1. Cd6HgS7 (R3m): r²SCAN average volume per atom 26 Å³ per atom
2. tetragonal Y3Ru2In (P4/mmm, No. 123): HSEsol average volume per atom 21 Å³ per atom
3. tetragonal HfZrTiSiO8 (I-4, No. 82): MACE-MPA-0+D3(BJ) (machine-learned potential) average volume per atom 10 Å³ per atom
4. orthorhombic HfTa2Rh3Zn6 (Cmm2, No. 35): GGA-PBEsol average volume per atom 15 Å³ per atom
5. trigonal Ni2Mn (P-3m1, No. 164): r²SCAN (remark: not the ground state; doubtful) average volume per atom 12 Å³ per atom
6. ScSb (Pm-3m): PET-OMat-S (machine-learned potential) average volume per atom 24 Å³ per atom; vs experiment: ScSb (Fm-3m): volume = 25.05 Å³/atom (diffraction)
7. tetragonal MgCdRh8Zn4Sn2 (I4/mmm, No. 139): GGA-PBEsol average volume per atom 14 Å³ per atom
8. hexagonal ZrMn6GaSi5 (P-6m2, No. 187): HSE (remark: doubtful) average volume per atom 15 Å³ per atom
9. rhombohedral RuCo3Ag (R3m, No. 160): MACE-MPA-0 (machine-learned potential) average volume per atom 13 Å³ per atom
10. tetragonal HfVSb (I4/mmm, No. 139), -0.5% (110) biaxial strain: r²SCAN average volume per atom 19 Å³ per atom
11. orthorhombic MnMo5 (Cmmm, No. 65): r²SCAN (remark: not the ground state) average volume per atom 15 Å³ per atom
12. orthorhombic CaSe2 (Pna21, No. 33): SevenNet-0 (machine-learned potential) average volume per atom 26 Å³ per atom
13. ramsdellite TiO2, under uniaxial strain of -2.4% in the [001] direction: r²SCAN (remark: doubtful: the cell may not be fully relaxed) average volume per atom 11 Å³ per atom; vs experiment: unstrained TiO2 (Pnma): volume = 11.43 Å³/atom (diffraction)
14. orthorhombic AgC2N3 (Pnma, No. 62), +3% (001) biaxial strain: SevenNet-l3i5 (machine-learned potential) (remark: doubtful: it relaxed to a cell whose proportions differ from the given one's by over 8%) average volume per atom 19 Å³ per atom; vs experiment: unstrained AgC2N3 (Pnma): volume = 14.53 Å³/atom (diffraction)
15. rhombohedral AgNCO (R3m, No. 160): GGA-PBEsol average volume per atom 15 Å³ per atom
16. orthorhombic TiSe3 (Cmcm, No. 63): GFN1-xTB (tight binding) average volume per atom 19 Å³ per atom
17. monoclinic FrInCu2S2 (C2/m, No. 12): BEEF-vdW average volume per atom 33 Å³ per atom
18. orthorhombic Ce2FeGe4 (Amm2, No. 38): PET-OMat-S (machine-learned potential) average volume per atom 20 Å³ per atom
19. orthorhombic MnCo2B4 (Immm, No. 71): r²SCAN average volume per atom 8 Å³ per atom
20. trigonal Mg3Cu2Cd2P4 (P-3m1, No. 164): PET-OMat-S (machine-learned potential) average volume per atom 18 Å³ per atom
21. tetragonal TaMnPd6 (P4/mmm, No. 123): MACE-MPA-0 (machine-learned potential) average volume per atom 15 Å³ per atom
22. CsNa2As (Fm-3m): PET-OMat-S (machine-learned potential) average volume per atom 30 Å³ per atom
23. tetragonal Sr2PbO4 (I4/mmm, No. 139): GGA-PBEsol average volume per atom 16 Å³ per atom; vs experiment: Sr2PbO4 (Pbam): volume = 15.47 Å³/atom (diffraction)
24. Heusler Ni2VAl: LDA average volume per atom 11 Å³ per atom
25. triclinic InAsS3Se (P1, No. 1): PET-OMat-S (machine-learned potential) average volume per atom 29 Å³ per atom
26. monoclinic PO2 (P21/c, No. 14): r2SCAN+rVV10 average volume per atom 12 Å³ per atom
27. monoclinic Cr3AgSe8 (C2/m, No. 12): GGA-PBEsol average volume per atom 22 Å³ per atom
28. Y3GaSe2 (Immm), at 3 GPa: GGA-PBEsol average volume per atom 23 Å³ per atom
29. cubic PtSTe (F-43m, No. 216): r²SCAN average volume per atom 25 Å³ per atom
30. Sr4GeS5 (I4/m): PET-MAD-S 1.6 (machine-learned potential) average volume per atom 26 Å³ per atom
31. Mo4AuGeC2 (P-6m2), -1.6% uniaxial strain along [11-20]: GGA-PBEsol average volume per atom 13 Å³ per atom
32. InTe (Fm-3m), -2% uniaxial strain along [110]: GGA-PBEsol average volume per atom 29 Å³ per atom; vs experiment: unstrained InTe (Fm-3m): volume = 29.22 Å³/atom (diffraction)